DFT results

C14H14N4O6 (#2); r²SCAN+D3(BJ); b 7.404 Å; lattice parameter c 12.35 Å; ρ 1.685 g/cm^3; mean nearest-neighbor separation 1.135 Å; shortest bond length from O to its first coordination sphere 1.239 Å; maximum first-shell O–neighbour separation r_max 1.269 Å [measured: a = 3.671, b = 7.603, c = 12.478 Å (single crystal, 100 K, single-crystal X-ray diffraction, on the paper's own axes)]
FeCoPt (Pnma); EAM (force field); G_Hill 46.97 GPa; E_Hill 131.2 GPa; ν (Hill average) 0.397; isotropic aggregate VP 4.370 km s⁻¹; aggregate shear-wave velocity VS 1.808 km s⁻¹; θD^el 266.5 K